Simulation summary

compound & space group & method & result & experimental value \\
\hline
orthorhombic V$_{12}$IrGa$_{3}$ & Pmmm & r2SCAN meta-GGA & ⟨V$_{Bader}$⟩(V) 11.8 Å3; ⟨V$_{Bader}$⟩(Ir) 22.3 Å3; ⟨V$_{Bader}$⟩(Ga) 17.2 Å3 & - \\
rhombohedral Ag$_{4}$Sn$_{3}$Te$_{8}$ & R$\bar{3}$m & r²SCAN+rVV10 & mean ε2 over 800–2500 nm (interband only, no Drude term) 12 & - \\
rhombohedral iron monoaluminide & R$\bar{3}$m & r2SCAN meta-GGA & elastic shear modulus 67.4 GPa; modulus of elasticity 173 GPa; Poisson's ratio 0.29; mass density 5.23 g/cm3; bulk modulus 134 GPa; universal anisotropy index A^U 0.15 & FeAl (Pm-3m): bulk modulus = 152 GPa; FeAl (Pm-3m): Young's modulus = 260 GPa, density = 5.56 g/cm³ \\
rhombohedral Ba$_{3}$Pt$_{8}$Au & R3m & r2SCAN meta-GGA & Im ε$_{inter}$ at ħω = 3 eV 13; Im ε$_{inter}$ at ħω = 5 eV 7.5 & - \\
K2PbF4 & Pbam & r2SCAN meta-GGA & c-axis electron effective mass 0.59 m_0; electron effective mass along [100] 0.92 m_0; effective mass of electrons along the crystallographic b axis 2.9 m_0 & - \\
SrY4Zn5 & P4/mmm & r2SCAN meta-GGA & product of resistivity and electron mean free path along the least favourable axis 37.6 ×10⁻¹⁶ Ω m² & - \\
tetragonal UPS & P4/nmm & r2SCAN meta-GGA & electric field gradient (EFG) V$_{zz}$ at phosphorus nuclei -12.2 ×10²¹ V/m²; η of the EFG at P 0.00; electric field gradient (EFG) V$_{zz}$ at sulfur nuclei -0.98 ×10²¹ V/m²; η of the EFG at S 0.00; modulus of the sulfur nuclear quadrupole coupling e²Qq/h 1.65 MHz; highest S NQR frequency 0.826 MHz & - \\
cubic SrLaB$_{12}$ & Fm$\bar{3}$m & r2SCAN meta-GGA & electron occupation of the 5d subshell per lanthanum atom 1.6; occupied La 5d band centre relative to E$_{F}$ -4.64 eV; electron occupation of the 4f subshell per lanthanum atom 0.2; occupied La 4f band centre relative to E$_{F}$ -2.92 eV; electron occupation of the 2p subshell per boron atom 2.5; occupied B 2p band centre relative to E$_{F}$ -5.40 eV & - \\